crystal & symmetry & case & theory & remark & result & experimental value \\
\hline
NiCuC4N4 & - & nanosheet & N12-SX & doubtful & theoretical width of the largest electronic gap close to EF 4.459 eV & - \\
HfSnSi2O8 & Cmmm & neutral vacant O site (Va_O) (next to 2 Si), 24 atoms per supercell & B1WC & - & theoretical width of the largest electronic gap close to EF 1.545 eV; theoretical highest occupied to lowest unoccupied eigenvalue gap 1.362 eV & - \\
Ba4Ta2O9 & P63/m & Cs-on-Ba substitution (Cs_Ba) (site 2 of 3), substitution level 1/8 & DFT-PBEsol & - & theoretical width of the largest electronic gap close to EF 4.015 eV; theoretical highest occupied to lowest unoccupied eigenvalue gap 0.000 eV & - \\
Be2Hg2STe3 & Pmm2 & neutral S on the Te site (S_Te) (next to 2 Be), 32 atoms per supercell & hybrid DFT (HSE06) & - & theoretical width of the largest electronic gap close to EF 0.897 eV; theoretical highest occupied to lowest unoccupied eigenvalue gap 0.897 eV & - \\
BaO6Br2 & C2/c & neutral vacant Ba site (Va_Ba), 36 atoms per supercell & optB88-vdW & - & theoretical width of the largest electronic gap close to EF 4.391 eV; theoretical highest occupied to lowest unoccupied eigenvalue gap 0.000 eV & - \\
Ga3NP2 & I-4m2 & neutral Ga interstitial, 30-atom cell & WC & doubtful: the moment doesn't fit the electron count, so bands are partly filled on this k-mesh & theoretical width of the largest electronic gap close to EF 0.427 eV; theoretical highest occupied to lowest unoccupied eigenvalue gap 0.000 eV & - \\
Na2YTlBr6 & R3 & - & vdW-DF-cx & - & theoretical width of the largest electronic gap close to EF 3.839 eV; theoretical highest occupied to lowest unoccupied eigenvalue gap 3.839 eV & - \\
Hg2AsCl2 & C2/m & neutral vacant Hg site (Va_Hg) (next to 1 As and 1 Cl), 40 atoms per supercell & hybrid DFT (HSE06) & - & theoretical width of the largest electronic gap close to EF 1.415 eV; theoretical highest occupied to lowest unoccupied eigenvalue gap 0.534 eV & - \\
YZnAsO & R-3m & - & hybrid DFT (HSE06) & - & theoretical width of the largest electronic gap close to EF 1.501 eV; theoretical highest occupied to lowest unoccupied eigenvalue gap 1.501 eV & YZnAsO (P4/nmm): band gap = 1.9 eV (optical) \\
rock-salt PbSe & Fm-3m & Br substituting for Se, 1 in 16 & hybrid DFT (HSE06) & - & theoretical width of the largest electronic gap close to EF 0.583 eV; theoretical highest occupied to lowest unoccupied eigenvalue gap 0.000 eV & undoped PbSe (cubic, Fm-3m): band gap = 0.27 eV (300 K) \\
Ba2YAuO6 & Fm-3m & neutral vacant O site (Va_O), 40 atoms per supercell & mBEEF & - & theoretical width of the largest electronic gap close to EF 1.497 eV; theoretical highest occupied to lowest unoccupied eigenvalue gap 1.497 eV & - \\
In2Se5 & I4/m & - & AM05 & - & theoretical width of the largest electronic gap close to EF 1.314 eV; theoretical highest occupied to lowest unoccupied eigenvalue gap 1.314 eV & - \\
SrCaO2 & P4/mmm & P substituting for O (next to 2 Ca and 4 Sr), 1 in 16 & vdW-DF-C09 & - & theoretical width of the largest electronic gap close to EF 1.903 eV; theoretical highest occupied to lowest unoccupied eigenvalue gap 0.000 eV & - \\
Ga5AlAs4Sb2 & Pmm2 & In-on-Ga substitution (In_Ga) (site 2 of 5), substitution level 1/10 & HISS & - & theoretical width of the largest electronic gap close to EF 1.307 eV; theoretical highest occupied to lowest unoccupied eigenvalue gap 1.307 eV & - \\
In3Ga2P2As3 & Imm2 & B-on-Ga substitution (B_Ga) (next to 4 As), substitution level 1/6 & HSEsol & - & theoretical width of the largest electronic gap close to EF 1.041 eV; theoretical highest occupied to lowest unoccupied eigenvalue gap 1.041 eV & - \\
B-Ta2O5 & C2/c & - & hybrid DFT (HSE06) & - & theoretical width of the largest electronic gap close to EF 4.640 eV; theoretical highest occupied to lowest unoccupied eigenvalue gap 4.640 eV & Ta2O5 (phase not stated): band gap = 4.2 eV (300 K) \\
CdHg3Zn2S6 & P3m1 & neutral vacant S site (Va_S) (site 6 of 6), 36 atoms per supercell & DD-PBE0 & doubtful & theoretical width of the largest electronic gap close to EF 0.825 eV; theoretical highest occupied to lowest unoccupied eigenvalue gap 0.825 eV & - \\
ZrS2Br2 & - & Sb-on-S substitution (Sb_S) (site 1 of 2) in a sheet, 25% Sb substitution & hybrid DFT (HSE06) & - & theoretical width of the largest electronic gap close to EF 0.964 eV; theoretical highest occupied to lowest unoccupied eigenvalue gap 0.964 eV; total spin moment per cell 1 Bohr magnetons; largest atomic spin magnetic moment 0.177 Bohr magnetons & - \\
KIBr2 & R-3m & neutral I on the Br site (I_Br), 28 atoms per supercell & RS-DDH & - & theoretical width of the largest electronic gap close to EF 4.183 eV; theoretical highest occupied to lowest unoccupied eigenvalue gap 4.183 eV & - \\
zinc-blende MgSe & F-43m & Te-on-Se substitution (Te_Se), substitution level 1/27 & DD-r²SCANH & - & theoretical width of the largest electronic gap close to EF 4.408 eV; theoretical highest occupied to lowest unoccupied eigenvalue gap 4.408 eV & undoped MgSe (zinc blende, F-43m): band gap = 4.05 eV (300 K) \\
tetragonal perovskite PbTiO3 & - & Te-on-Ti substitution (Te_Ti), substitution level 1/8 & DD-RSH-CAM & - & theoretical width of the largest electronic gap close to EF 3.932 eV; theoretical highest occupied to lowest unoccupied eigenvalue gap 3.932 eV & - \\
Cd3Tl2Sb3 & P-1 & - & hybrid DFT (HSE06) & - & theoretical width of the largest electronic gap close to EF 0.419 eV; theoretical highest occupied to lowest unoccupied eigenvalue gap 0.419 eV & - \\
Sr2Sb2O2S3 & C2/m & - & DSH & - & theoretical width of the largest electronic gap close to EF 1.820 eV; theoretical highest occupied to lowest unoccupied eigenvalue gap 1.820 eV & Sr2Sb2O2S3 (P21/c): band gap = 2.44 eV (powder, diffuse reflectance) \\
RbKAuSb & Amm2 & - & TASK & - & theoretical width of the largest electronic gap close to EF 2.056 eV; theoretical highest occupied to lowest unoccupied eigenvalue gap 2.056 eV & - \\